DFT (r2SCAN) run on silicon carbide in R3m finished: calculated smallest direct gap = 2.025 eV [expt.: SiC (3C, F-43m): smallest direct gap = 6.0 eV (298 K)]
DFT (r2SCAN) run on RuNi3Si4 in R3 finished: calculated band gap = 0.00 eV
optB86b-vdW run on Sc3CoC4 in Immm finished: density of states within about 0.2 eV of the Fermi level = 0.379 states/eV per atom
PET-OMAD-S (machine-learned potential) run on VW4 in Fmmm finished: bulk modulus = 270 GPa
BLYP run on InSb in R-3m, at 2 GPa finished: density of states within about 0.2 eV of the Fermi level = 0.667 states/eV per atom, mean Fermi velocity = 9.550 10⁵ m/s
DFT (PBEsol) run on Ag2GaBSi2 in P-6m2 finished: formation energy = 0.57 eV per atom
PW91 run on TiGeSi in Fdd2, +1.6% biaxial strain in the (001) plane finished: density of states within about 0.2 eV of the Fermi level = 0.377 states/eV per atom
DFT (PBEsol) run on NbWTi2O8 in Pm, +3.6% biaxial strain in the (100) plane finished: longest distance from O to its first shell of neighbours = 2.085 Å, strain normal to the (100) plane = -4.642 %
DFT (PBE) run on Na3HfF8 in Cmcm, -1.5% biaxial strain in the (010) plane finished: lattice constant a = 7.412 Å, lattice constant b = 14.49 Å, lattice constant c = 7.005 Å, density = 3.526 g/cm³, mean distance to the nearest neighbour = 2.079 Å, shortest distance from Hf to its first shell of neighbours = 1.990 Å
rigid-ion Morse (force field) run on GeSiO4 in P21/c, +2.4% biaxial strain in the (010) plane finished: energy relative to the unstrained cell = 17.30 meV/atom, mean in-plane stress, positive in tension = 12.60 GPa
PBEsol+D3(BJ) run on γ-magnesium orthosilicate (remark: without LO-TO splitting) finished: highest zone-center phonon frequency = 825 cm⁻¹ [expt.: highest zone-centre phonon = 837 cm⁻¹ (spinel, powder, micro-Raman)]
DFT (PBEsol) run on ReSeTe, two-dimensional structure (remark: doubtful) finished: work function = 4.10 eV